Simulation summary

DFT-LDA gives O6PbSnSrTi (I-4, no. 82) a cell parameter a of 5.538 angstrom, a lattice parameter c of 7.971 angstrom, a density of 7.572 g/cm³, a mean NN distance of 2.078 angstrom, a minimum distance from O to its nearest neighbors of 1.940 angstrom and a maximum first-shell O–neighbour separation r_max of 2.037 angstrom.
DFT (PBE) predicts that BaCaF4 (R-3m, no. 166) has a cell parameter a of 4.211 angstrom, a lattice parameter c of 40.67 angstrom, a density of 4.043 g/cm³, a mean NN distance of 2.451 angstrom, a minimum distance from F to its nearest neighbors of 2.282 angstrom and a maximum first-shell F–neighbour separation r_max of 3.187 angstrom.
DFT (PBE) gives SiSn (P3m1, no. 156) (under biaxial strain of +1.5% in the (0001) plane) a cell parameter a of 4.322 angstrom, a lattice parameter c of 10.57 angstrom, a density of 4.276 g/cm³, a mean NN distance of 2.603 angstrom, a minimum distance from Si to its nearest neighbors of 2.570 angstrom and a maximum first-shell Si–neighbour separation r_max of 2.643 angstrom.
DFT (PBE) gives Ba2O6TiZr (P4/mmm, no. 123) (under biaxial strain of -0.5% in the (110) plane) a cell parameter a of 5.812 angstrom, a lattice parameter c of 4.129 angstrom, a density of 6.069 g/cm³, a mean NN distance of 2.195 angstrom, a minimum distance from Ti to its nearest neighbors of 1.981 angstrom and a maximum first-shell Ti–neighbour separation r_max of 2.065 angstrom.
DFT (PBE) predicts that Te3V2 (R-3, no. 148) (under biaxial strain of -2% in the (0001) plane) has a cell parameter a of 6.718 angstrom, a lattice parameter c of 18.85 angstrom, a density of 6.555 g/cm³, a mean NN distance of 2.744 angstrom, a minimum distance from V to its nearest neighbors of 2.741 angstrom and a maximum first-shell V–neighbour separation r_max of 3.111 angstrom.
DFT (PBEsol) gives Fe2MnNi2Pd (Cm, no. 8) (under biaxial strain of +1.2% in the (001) plane) a cell parameter a of 8.130 angstrom, a b of 3.682 angstrom, a lattice parameter c of 5.087 angstrom, a density of 9.006 g/cm³, a mean NN distance of 2.468 angstrom and a minimum distance from Pd to its nearest neighbors of 2.533 angstrom.
DFT (PBEsol) predicts that Ca2O9SrTi3 (Amm2, no. 38) (-1.5% axial strain in the [100] direction) has a cell parameter a of 3.793 angstrom, a b of 16.48 angstrom, a lattice parameter c of 5.532 angstrom, a density of 4.375 g/cm³, a mean NN distance of 1.988 angstrom and a minimum distance from Ca to its nearest neighbors of 2.413 angstrom.
DFT (PBE) predicts that GeO4Sn2Zn (Cm, no. 8) (under biaxial strain of -2.4% in the (100) plane) has a cell parameter a of 5.508 angstrom, a b of 5.328 angstrom, a lattice parameter c of 9.201 angstrom, a density of 5.580 g/cm³, a mean NN distance of 2.047 angstrom and a minimum distance from Zn to its nearest neighbors of 2.053 angstrom.
r2SCAN meta-GGA predicts that NbO4Y (P-4m2, no. 115) has a cell parameter a of 3.571 angstrom, a lattice parameter c of 5.395 angstrom, a density of 5.935 g/cm³ and a mean NN distance of 2.093 angstrom. Experiment gives NbO4Y (β-fergusonite, C2/c) a density of 5.57 g/cm³ (calculated from cell).
DFT (PBE) gives Sr2ZrTiO6 (P4mm) a cell parameter a of 4.035 angstrom, a lattice parameter c of 8.280 angstrom, a density of 5.054 g/cm³ and a mean NN distance of 2.109 angstrom.
DFT-LDA gives AlInSe3 (P63/mmc, no. 194) a cell parameter a of 4.129 angstrom, a lattice parameter c of 15.94 angstrom, a density of 5.344 g/cm³ and a mean NN distance of 2.535 angstrom.
DFT (PBE) predicts that CdLi2P2Zn (R3m, no. 160) has a cell parameter a of 4.202 angstrom, a lattice parameter c of 20.64 angstrom, a density of 4.002 g/cm³, a mean NN distance of 2.519 angstrom, a minimum distance from Li to its nearest neighbors of 2.491 angstrom and a maximum first-shell Li–neighbour separation r_max of 2.994 angstrom.
DFT (PBEsol) gives ClCu2F (P4/mmm, no. 123) (at 4 GPa) a cell parameter a of 3.392 angstrom, a lattice parameter c of 4.449 angstrom, a density of 5.889 g/cm³, a mean NN distance of 2.224 angstrom, a minimum distance from F to its nearest neighbors of 2.224 angstrom and a maximum first-shell F–neighbour separation r_max of 2.399 angstrom.
DFT (PBEsol) gives Al2BGa3N6 (Cm, no. 8) (at 6 GPa) a cell parameter a of 11.13 angstrom, a b of 3.023 angstrom, a lattice parameter c of 7.267 angstrom, a density of 5.041 g/cm³, a mean NN distance of 1.782 angstrom and a minimum distance from B to its nearest neighbors of 1.599 angstrom.
PBE+U gives Co3Li2MoO8 (Cc, no. 9) a cell parameter a of 5.722 angstrom, a b of 9.921 angstrom, a lattice parameter c of 9.382 angstrom and a β (conventional cell) of 90.20 deg.
PBE+D3(BJ) predicts that Hf3ZrS8 (C2/m) (-0.8% uniaxial strain along [001]) has a cell parameter a of 13.06 angstrom, a b of 3.620 angstrom, a lattice parameter c of 12.41 angstrom, a density of 5.673 g/cm³, a mean NN distance of 2.537 angstrom and a minimum distance from S to its nearest neighbors of 2.533 angstrom.
rev-vdW-DF2 predicts that mitrofanovite Pt3Te4 has a cell parameter a of 4.023 angstrom, a lattice parameter c of 35.80 angstrom, a density of 10.88 g/cm³ and a mean NN distance of 2.663 angstrom. As measured, it has a = 3.99, c = 35.4 Å (trigonal layered mitrofanovite, single crystal, hexagonal setting, synchrotron X-ray diffraction).
DFT (PBE) predicts that CoKO2 (I-4, no. 82) (under biaxial strain of +0.75% in the (001) plane) has a cell parameter a of 5.808 angstrom, a lattice parameter c of 7.180 angstrom, a density of 3.567 g/cm³, a mean NN distance of 2.080 angstrom, a minimum distance from K to its nearest neighbors of 2.794 angstrom and a maximum first-shell K–neighbour separation r_max of 2.794 angstrom. When unstrained CoKO2 (tetragonal, P4/nmm) is measured, the density is 3.65 g/cm³ (powder, directly measured, not X-ray density).
DFT (PBE) gives ZrNb2N3 (Immm) (-2.4% biaxial strain in the (100) plane) a cell parameter a of 3.211 angstrom, a b of 4.363 angstrom, a lattice parameter c of 9.372 angstrom, a density of 8.072 g/cm³, a mean NN distance of 2.183 angstrom and a minimum distance from N to its nearest neighbors of 2.181 angstrom.
DFT (PBE) predicts that MnTe2Zr6 (P-62m, no. 189) has a cell parameter a of 7.820 angstrom, a lattice parameter c of 3.637 angstrom, a density of 7.392 g/cm³, a mean NN distance of 2.827 angstrom, a minimum distance from Zr to its nearest neighbors of 2.616 angstrom and a maximum first-shell Zr–neighbour separation r_max of 3.637 angstrom.
DFT (PBEsol) predicts that tetragonal HfO3Sr (under biaxial strain of -2.25% in the (001) plane) has a cell parameter a of 5.586 angstrom, a lattice parameter c of 8.369 angstrom, a density of 7.990 g/cm³, a mean NN distance of 2.153 angstrom, a minimum distance from Sr to its nearest neighbors of 2.551 angstrom and a maximum first-shell Sr–neighbour separation r_max of 2.793 angstrom. In experiments on unstrained HfO3Sr (orthorhombic perovskite, Pnma), the density is 7.6 g/cm³.
rev-vdW-DF2 gives BiGe2SbTe5 (P3m1, no. 156) a cell parameter a of 4.302 angstrom, a lattice parameter c of 17.23 angstrom, a density of 6.698 g/cm³ and a mean NN distance of 3.017 angstrom.
r²SCAN+D3(BJ) gives AlB7N8 (P-6m2) a cell parameter a of 2.602 angstrom, a lattice parameter c of 26.81 angstrom, a density of 2.267 g/cm³, a mean NN distance of 1.502 angstrom, a minimum distance from Al to its nearest neighbors of 1.502 angstrom and a maximum first-shell Al–neighbour separation r_max of 1.502 angstrom.
DFT (PBE) predicts that BrH5Rb2Sn2 (P4/mmm, no. 123) (at 4 GPa) has a cell parameter a of 4.388 angstrom, a lattice parameter c of 9.995 angstrom, a density of 4.256 g/cm³, a mean NN distance of 2.388 angstrom, a minimum distance from Sn to its nearest neighbors of 2.015 angstrom and a maximum first-shell Sn–neighbour separation r_max of 2.194 angstrom.
DFT-LDA gives CoFeNiPt (Pmmm, no. 47) a cell parameter a of 3.547 angstrom, a b of 3.572 angstrom, a lattice parameter c of 3.645 angstrom, a density of 13.25 g/cm³ and a mean NN distance of 2.517 angstrom.
DFT (PBEsol) gives B4Fe2Mo (Immm, no. 71) a cell parameter a of 2.962 angstrom, a b of 3.062 angstrom, a lattice parameter c of 12.51 angstrom, a density of 7.344 g/cm³, a mean NN distance of 1.931 angstrom and a minimum distance from Mo to its nearest neighbors of 2.323 angstrom. In experiments on it, a = 2.987, b = 3.097, c = 12.75 Å (single crystal, 293 K, single-crystal X-ray diffraction, on the paper's own axes).
DFT (PBE) predicts that Al3Sb3Zr10 (P-62m, no. 189) (under biaxial strain of +1.2% in the (0001) plane) has a cell parameter a of 8.487 angstrom, a lattice parameter c of 5.689 angstrom, a density of 6.356 g/cm³, a mean NN distance of 2.880 angstrom, a minimum distance from Sb to its nearest neighbors of 2.937 angstrom and a maximum first-shell Sb–neighbour separation r_max of 3.382 angstrom.
DFT (PBE) gives KLi2NaSe2 (P4mm, no. 99) (under biaxial strain of -2% in the (001) plane) a cell parameter a of 4.278 angstrom, a lattice parameter c of 7.451 angstrom, a density of 2.848 g/cm³, a mean NN distance of 2.786 angstrom and a minimum distance from Na to its nearest neighbors of 3.115 angstrom.
DFT (PBEsol) predicts that 24R-CSi (R3m, no. 160) (under biaxial strain of +3% in the (0001) plane) has a cell parameter a of 3.173 angstrom, a lattice parameter c of 60.09 angstrom, a density of 3.049 g/cm³, a mean NN distance of 1.895 angstrom, a minimum distance from C to its nearest neighbors of 1.894 angstrom and a maximum first-shell C–neighbour separation r_max of 1.932 angstrom. Experimentally, unstrained CSi (27R, R3m) has a = 3.08, c = 68 Å. Experimentally, unstrained CSi (6H, P63mc) has a density of 3.21 g/cm³.
DFT (PBEsol) gives Hf2NbMoN4 (P-6m2) a cell parameter a of 2.999 angstrom, a lattice parameter c of 10.98 angstrom, a density of 11.68 g/cm³, a mean NN distance of 2.194 angstrom, a minimum distance from Nb to its nearest neighbors of 2.189 angstrom and a maximum first-shell Nb–neighbour separation r_max of 2.189 angstrom.
r2SCAN meta-GGA predicts that SiGe5N8 (Pm) has a cell parameter a of 7.966 angstrom, a b of 3.052 angstrom, a lattice parameter c of 7.980 angstrom, a density of 4.967 g/cm³, a mean NN distance of 1.805 angstrom and a β (conventional cell) of 119.9 deg.
DFT (PBE) predicts that AlAs3In2 (P3m1, no. 156) has a cell parameter a of 4.259 angstrom, a lattice parameter c of 10.45 angstrom, a density of 4.870 g/cm³ and a mean NN distance of 2.571 angstrom.